tetragonal RbNa<sub>2</sub>MnO<sub>4</sub> (No. 82) / PET-OMat-S (machine-learned potential) / volume per atom 17.6 Å³/atom
rhombohedral Sn<sub>7</sub>S<sub>2</sub>Se<sub>2</sub>Te<sub>3</sub> (No. 166), (0001) biaxial strain, ε = -1.2% / r²SCAN / volume per atom 28.1 Å³/atom
tetragonal Nb<sub>2</sub>Mg (No. 139) / PBEsol / volume per atom 18.6 Å³/atom
tetragonal ordered Zr<sub>0.5</sub>Ti<sub>0.5</sub>Ir<sub>2</sub>Cu (No. 123), (100) biaxial strain, ε = +2% / PBEsol / volume per atom 14.4 Å³/atom
Mn2As2O7 (C2/m), no spin / r²SCAN / volume per atom 12.6 Å³/atom [observed: Mn2As2O7 (C2/m): volume = 12.57 Å³/atom (295 K, diffraction)]
cubic FeIr<sub>3</sub> (No. 221), -1.6% uniaxial deformation along [001] / r²SCAN / volume per atom 13.8 Å³/atom
monoclinic HfAl<sub>3</sub>C<sub>2</sub>N<sub>2</sub> (No. 12) / PET-OMat-S (machine-learned potential) / volume per atom 10.4 Å³/atom
NbWMn₄ (P3̄m1), (0001) plane strained biaxially by +1% / HSE06 / volume per atom 12.4 Å³/atom
orthorhombic HfCoGe (No. 62) / PET-OMAD-S (machine-learned potential) / volume per atom 14.7 Å³/atom
triclinic PdP<sub>2</sub>F<sub>12</sub> (No. 2) / r²SCAN+rVV10 / volume per atom 11.5 Å³/atom
tetragonal FeNi<sub>2</sub>Al<sub>4</sub> (No. 139) / r²SCAN / volume per atom 13.2 Å³/atom
α-NbO2 (I41/a), -0.5% biaxial strain in the (001) plane / r²SCAN / volume per atom 11.7 Å³/atom [observed: unstrained NbO2 (I41/a): volume = 11.68 Å³/atom (diffraction)]
tetragonal Zr<sub>4</sub>N<sub>2</sub>O<sub>5</sub> (No. 108), (110) biaxial strain, ε = -1% / MACE-MPA-0+D3(BJ) (machine-learned potential) / volume per atom 12.0 Å³/atom
CrNi4Au3 (I4/mmm) / r²SCAN (remark: doubtful) / volume per atom 13.6 Å³/atom
cubic Pd<sub>3</sub>Si (No. 221) / PBEsol / volume per atom 13.9 Å³/atom
hexagonal mercury(I) iodide (No. 186), at a pressure of 0.5 GPa / r²SCAN+D3(BJ) / volume per atom 37.1 Å³/atom [observed: HgI (I4/mmm) at ambient pressure: volume = 35.39 Å³/atom (diffraction)]